Computed values

compound; space group; system; experimental value; theory; result
InGa₂BSb₄; P3m1; -; -; SCAN; calculated band gap 0.00 eV
sodium orthostannate; P1̄; uniaxially strained by -1.5% along [001]; unstrained Na4SnO4 (P-1): volume = 15.05 Å³/atom (293 K, diffraction); PBEsol; volume 14.9 Å³/atom